Calculated properties

Q: What does r2SCAN give for trigonal Sr<sub>3</sub>MnBi<sub>2</sub>O<sub>9</sub> (P-3m1, No. 164)?
A: The average volume per atom is 14.1 Å3/atom.

Q: What does SevenNet-l3i5 (machine-learned potential) give for rhombohedral TiZrSnS<sub>6</sub> (R-3, No. 148) (R-3 order with 100% unlike pairs) (remark: doubtful: it includes the strain energy of another functional's geometry)?
A: The E<sub>form</sub> is -1.02 eV/atom.

Q: What does HSE06 give for rhombohedral Nb<sub>2</sub>AuAl<sub>3</sub> (R-3m, No. 166) (on the lattice of Nb2NiAl3)?
A: The compression modulus is 232 GPa.

Q: What does PBEsol give for orthorhombic GeHfO<sub>4</sub> (Amm2, No. 38) (remark: without LO-TO splitting)?
A: The maximum zone-center phonon frequency (no LO-TO splitting) is 992 cm⁻¹.

Task: estimate the BEEF-vdW result for monoclinic HfZr<sub>2</sub>PdNi<sub>3</sub>Sb<sub>4</sub> (Pm, No. 6) (remark: doubtful: it includes the strain energy of another functional's geometry).
Answer: E<sub>form</sub> -0.52 eV/atom

Task: estimate the HSE06 result for trigonal ordered Zn<sub>0.5</sub>Hg<sub>0.5</sub>S<sub>0.25</sub>Se<sub>0.75</sub> (P3m1, No. 156).
Answer: theoretical bandgap 0.87 eV

Q: What does BEEF-vdW give for rhombohedral ordered Si<sub>0.5</sub>Ge<sub>0.5</sub>SbSe<sub>3</sub> (R-3, No. 148) (R-3 order with 0% unlike pairs)?
A: The average volume per atom is 29.9 Å3/atom.

Q: What does MACE-MPA-0 (machine-learned potential) give for MgSc2HfO6 (R3)?
A: The average volume per atom is 11.9 Å3/atom.

Q: What does HSE06 give for tetragonal Cs<sub>2</sub>ScI<sub>5</sub> (P4/mmm, No. 123)?
A: The compression modulus is 8 GPa.

Q: What does PET-OMat-S (machine-learned potential) give for tetragonal AuPd<sub>2</sub>In<sub>2</sub> (I4mm, No. 107)?
A: The average volume per atom is 19.1 Å3/atom.

Q: What does HSE06 give for TlPtPO6 (P312)?
A: The theoretical minimum direct band gap is 2.399 eV.

Q: What does r2SCAN give for orthorhombic Zr<sub>3</sub>Ga<sub>4</sub> (Immm, No. 71)?
A: The distance from Zr to its farthest first-shell neighbor is 3.240 Å.

Task: estimate the HSE06+D3 result for triclinic C<sub>3</sub>H<sub>7</sub>PO<sub>2</sub> (P-1, No. 2) (at 1 GPa).
Answer: average volume per atom 9.7 Å3/atom

Q: What does r2SCAN give for CaTiO3 (P4/mbm)?
A: The average volume per atom is 11.3 Å3/atom.
When CaTiO3 (Pnma) is measured, the volume is 11.17 Å³/atom (diffraction).

Task: estimate the rev-vdW-DF2 result for orthorhombic SnPSe (Pnna, No. 52) (-3% biaxial strain in the (001) plane).
Answer: harmonic average of the effective mass of holes over crystal directions 0.548 mₑ, strain-induced change in total energy 11.18 meV/atom and average of the two in-plane principal stresses (tension taken as positive) -2.253 GPa

Q: What does LDA give for tetragonal tristrontium aluminate (I4/mmm, No. 139) (-1.2% biaxial strain in the (100) plane)?
A: The conduction-band effective mass is 0.56 mₑ.

Q: What does HSE06 give for triclinic ordered PtSe<sub>0.125</sub>S<sub>0.875</sub> (P1, No. 1) (+0.8% uniaxial strain along [010])?
A: The length of lattice vector a is 6.424 Å, the b is 6.535 Å, the length of lattice vector c is 6.623 Å, the calculated density is 11.13 g cm⁻³, the average nearest-neighbour interatomic distance is 2.323 Å and the shortest S–neighbor distance in the first coordination shell is 2.301 Å.

Task: estimate the HSE06+D3 result for gamma-glycine (C2H5NO2) (P31) (at 4 GPa).
Answer: length of lattice vector a 6.687 Å, length of lattice vector c 5.345 Å, calculated density 1.807 g cm⁻³, average nearest-neighbour interatomic distance 1.116 Å, shortest H–neighbor distance in the first coordination shell 1.032 Å and distance from H to its farthest first-shell neighbor 1.088 Å
Experimentally, C2H5NO2 (P31) at ambient pressure has a = 6.982, c = 5.475 Å (100 K, diffraction).

Task: estimate the PBEsol+DMFT result for hexagonal Y<sub>3</sub>NiZn<sub>2</sub>Al<sub>3</sub> (P-62m, No. 189).
Answer: maximum dynamically screened moment of a d shell in the paramagnetic state 0.035 μ_B, max. d-shell μ<sub>inst</sub> 0.996 μ_B and quasiparticle mass enhancement 1.019

Q: What does PBEsol give for RbTe (Pbam) (+1.6% uniaxial strain along [100])?
A: The lowest zone-center optical phonon frequency (negative if imaginary) is 17.97 cm⁻¹.

Task: estimate the PBEsol result for monoclinic La<sub>3</sub>Pd<sub>2</sub>Ge<sub>4</sub> (C2/m, No. 12) (-0.5% uniaxial strain along [010]).
Answer: average volume per atom 22.4 Å3/atom

Task: estimate the r²SCAN+rVV10 result for ZrGaAl2 (P4/mmm) (remark: doubtful: it includes the strain energy of another functional's geometry).
Answer: E<sub>form</sub> -0.50 eV/atom

Q: What does HISS give for cubic Pd<sub>7</sub>Cd (Fm-3m, No. 225) (+1.2% biaxial strain in the (110) plane)?
A: The average volume per atom is 15.5 Å3/atom.

Q: What does PBEsol give for trigonal Au<sub>2</sub>In<sub>2</sub>Sn (P-3m1, No. 164)?
A: The E<sub>form</sub> is -0.16 eV/atom.

Q: What does PET-OMat-S (machine-learned potential) give for tetragonal Ni<sub>2</sub>AgSb (P4/mmm, No. 123)?
A: The arithmetic mean of the Voigt and Reuss shear moduli is 31.43 GPa, the aggregate Young's modulus Y (VRH) is 86.96 GPa, the elastic modulus C<sub>11</sub> is 186.5 GPa, the elastic modulus C<sub>12</sub> is 69.55 GPa, the elastic modulus C<sub>13</sub> is 114.8 GPa and the elastic modulus C<sub>33</sub> is 144.8 GPa.

Task: estimate the r2SCAN result for monoclinic nickel digermanide (C2/m, No. 12) (+3% uniaxial strain along [100], other dimensions held).
Answer: average nearest-neighbour interatomic distance 2.461 Å, shortest Ni–neighbor distance in the first coordination shell 2.421 Å and distance from Ni to its farthest first-shell neighbor 2.619 Å

Q: What does MS0 give for Hf3Zr3RuSb2 (P-62m)?
A: The DOS within ~0.2 eV of E<sub>F</sub> is 0.877 states/eV per atom.

Q: What does PET-OMat-S (machine-learned potential) give for tetragonal FeIr<sub>6</sub>Cu (P4/mmm, No. 123) (-3.6% uniaxial strain along [110])?
A: The average volume per atom is 13.6 Å3/atom.

Q: What does r2SCAN give for hexagonal Pt<sub>2</sub>PbGa<sub>2</sub> (P6<sub>3</sub>/mmc, No. 194) (on the lattice of Pt2PbSi2)?
A: The average nearest-neighbour interatomic distance is 2.567 Å and the ⟨d<sub>NN</sub>⟩ (Ga site, 4-fold coordination) is 2.526 Å.

Task: estimate the SCAN result for tetragonal Sr<sub>2</sub>PtCoSi<sub>2</sub> (P-4m2, No. 115) (+1.6% biaxial strain in the (001) plane, other dimensions held).
Answer: DOS within ~0.2 eV of E<sub>F</sub> 0.543 states/eV per atom

Task: estimate the SevenNet-0 (machine-learned potential) result for trigonal Ni<sub>2</sub>Ag<sub>2</sub>In<sub>5</sub>Bi (P3m1, No. 156) (remark: without LO-TO splitting).
Answer: maximum zone-center phonon frequency (no LO-TO splitting) 169 cm⁻¹

Q: What does HLE16 give for Sc3Y2Ga2N7 (R3m)?
A: The harmonic average of the effective mass of holes over crystal directions is 0.586 mₑ.